Calculated properties

crystal; space group; experimental value; functional; average volume per atom [Å³ per atom]
LiGdCu₈Sb₆F₄₈; R3̄, no. 148; -; r2SCAN; 13.6
Pt₂Te₃; R3̄m, no. 166; volume = 23.54 Å³/atom (diffraction); r2SCAN+D4; 24.1